DFT results

formula & symmetry & system & functional & remark & calculated band gap [eV] & observed \\
\hline
Pb4S2SeTe & R3m & R3m order with 10% unlike pairs & HSE06 & - & 0.70 & - \\
SnPt$_{2}$SSe$_{5}$ & Cm & using the TiPt$_{2}$SSe$_{5}$ cell parameters & HSE06+D3(BJ) & - & 1.07 & - \\
GaBP$_{2}$ & R3m & - & PBEsol & - & 0.23 & - \\
Fe6Ga2N & Fm-3m & - & HSE06 & - & 0.00 & - \\
Al$_{5}$Sb$_{3}$Se$_{3}$ & Pmm2 & under uniaxial strain of +1.6% in the [010] direction & PBEsol & - & 0.64 & - \\
NaNCO & Cmcm & using the AgNCO cell parameters & r²SCAN+rVV10 & - & 5.17 & - \\
Zn$_{3}$STe$_{2}$ & C222 & (001) plane strained biaxially by -2.25% & HSE06 & - & 1.19 & - \\
Y$_{2}$RePt$_{3}$Si$_{4}$ & P-4m2 & - & HSE12s & - & 0.00 & - \\
Zn$_{2}$Al & Immm & - & OFR2 & - & 0.00 & - \\
Ge$_{2}$CdO$_{2}$I$_{2}$ & C2/m & - & HSE06 & - & 2.68 & - \\
PtCu$_{3}$Al$_{6}$ & P3m1 & (0001) plane strained biaxially by +2.4% & HSE06 & - & 0.00 & - \\
C4H6N6O3 & C2/c & - & r²SCAN+D3(BJ)-ATM & - & 2.45 & - \\
Bi3SbSeTe5 & Pm & -0.5% biaxial strain in the (001) plane & HSE06+D3 & - & 0.62 & - \\
Zn$_{2}$SnPbAs$_{4}$ & Ama2 & using the Zn$_{2}$SnGeAs$_{4}$ cell parameters & PBEsol & - & 0.00 & - \\
SrCaMgAl$_{7}$ & P-4m2 & - & MVS & - & 0.00 & - \\
In$_{8}$Al$_{2}$P$_{8}$BiSb & Pm & - & HSE06 & - & 0.54 & - \\
BaAlGeH & P3m1 & under uniaxial strain of +1.5% in the [0001] direction & HSE06@PBE & - & 1.18 & - \\
BTe & Fmm2 & - & CAM-B3LYP & - & 4.66 & - \\
InGaAlSb$_{3}$ & Cm & - & HSE06 & - & 0.00 & - \\
In5PSb4 & I-4 & at 3 GPa & HSE12 & - & 1.00 & - \\
InAlPSb & P3m1 & - & HSE06 & - & 0.59 & - \\
TaAgCu$_{4}$ & F-43m & using the TaRhCu$_{4}$ cell parameters & HSE06 & - & 0.00 & - \\
HgZn$_{3}$S$_{2}$Se$_{2}$ & R3m & - & PBEsol & doubtful: the gap is so narrow that the bands may be crossed or inverted & 0.11 & - \\
Al$_{7}$NSb$_{6}$ & I-4m2 & - & CAM-B3LYP & doubtful: the k-mesh, or the interpolation on it, may be too coarse & 5.30 & - \\
TaTi$_{4}$S$_{7}$Se$_{3}$ & P3m1 & - & HSE06+D3(BJ) & - & 0.00 & - \\
C7H6ClN3O4S2 & P1 & +0.5% biaxial strain in the (001) plane & HSE06+D3 & - & 4.57 & - \\
Cd$_{6}$Zn$_{2}$Se$_{5}$Te$_{3}$ & P3m1 & +1.5% shear deformation between [0001] and [1-100] & r²SCAN & - & 0.48 & - \\
Rh3Zn2Sb & P-3m1 & -2.4% uniaxial strain along [11-20], other dimensions held & r²SCAN & - & 0.00 & - \\
rhombohedral graphite (C) & R-3m & -1.5% uniaxial strain along [11-20] & HSEsol & - & 0.00 & unstrained C (diamond, Fd-3m): band gap 5.5 eV \\
Ca$_{3}$HfZrO$_{7}$ & I4mm & using the Ca$_{3}$HfTiO$_{7}$ cell parameters & evGW0@r²SCAN & - & 5.48 & - \\
AgAuNiSb & P3m1 & - & HSE06 & - & 0.00 & - \\
TiAu$_{4}$ & Pnma & (001) plane strained biaxially by +0.75% & SG4 & - & 0.00 & - \\